Formula	Symmetry	System	Functional	Remark	Result	expt.
Rb2ZnO2	I4/mmm	-	hybrid DFT (HSE06)	-	formation enthalpy -1.26 eV/atom	-
orthorhombic BaAu2GeTe4	I222	-	DFT (r2SCAN)	-	a-axis lattice constant 7.246 Å; b-axis lattice constant 8.487 Å; lattice parameter c 8.887 Å; density 6.771 g/cm³; average nearest-neighbor distance ⟨dNN⟩ 2.740 Å	-
orthorhombic ZrSe	Cmcm	-	DFT (r2SCAN)	-	formation enthalpy -1.46 eV/atom	-
orthorhombic MoO2Cl2	Pmc2_1	-	rVV10	-	formation enthalpy -1.63 eV/atom	MoO2Cl2 (phase not stated): formation enthalpy = -171.4 kcal/mol (298 K)
Li4SnSiS6	Cm	-	SevenNet-0+D3(BJ) (machine-learned potential)	-	atomic volume 20.1 A^3/atom	-
orthorhombic Mo2IrCu	Fmmm	-	DFT (LDA)	-	theoretical band gap 0.00 eV	-
monoclinic Sr2InTaO6	C2/m	-	hybrid DFT (HSE06)	-	theoretical direct band gap 5.672 eV	Sr2InTaO6 (P21/c): band gap = 3.84 eV (powder, diffuse reflectance)
tetragonal MgCdZn2S4	P-42m	-	evGW@r²SCAN	-	theoretical band gap 3.83 eV	-
InSBr	C2/m	-	HSE06+D3	-	average distance from the In site to its 4 nearest neighbors 2.529 Å	-
K2NiF4-type Sr2VO4	-	+0.8% biaxial strain in the (100) plane	DFT (PBEsol)	-	net magnetization 0.12 μB/atom	-
orthorhombic Ta2PdSi2	Immm	-	DFT (PBEsol)	-	D(E) averaged from about 0.2 eV below to about 0.2 eV above EF 0.289 states/eV per atom; G_VRH 115.1 GPa; Hill-averaged Young's modulus 294.6 GPa; polycrystalline Poisson's ratio ν (Hill average) 0.280; isotropic aggregate VP 5.668 km/s; vt (polycrystal) 3.133 km/s	-
tetragonal AuPO4	I-4	-	DFT (PBEsol)	doubtful: two programs disagree under PBEsol	directionally averaged lattice thermal conductivity κL at room temperature 21.68 W/m·K; lattice thermal conductivity perpendicular to the c axis at room temperature 29.16 W/m·K; average lattice thermal conductivity of the isotopically pure crystal at room temperature 21.69 W/m·K	-
rhombohedral InSbTe3	R3m	+1.5% shear strain between [1-100] and [0001]	r²SCAN+D4	doubtful: the gap is so narrow that the bands may be crossed or inverted	theoretical band gap 0.14 eV	-
cubic Li2PdAl	F-43m	-	DFT (r2SCAN)	-	λ 0.383; mean free path le of conduction electrons at room temperature 11.52 nm	-
Zn3Al2Se6	R3	-	r²SCAN+D4	doubtful: it includes the strain energy of another functional's geometry	formation enthalpy -0.91 eV/atom	-
monoclinic Sn3STe2	C2/m	on the lattice of Ge3STe2	hybrid DFT (HSE06)	-	theoretical band gap 0.00 eV	-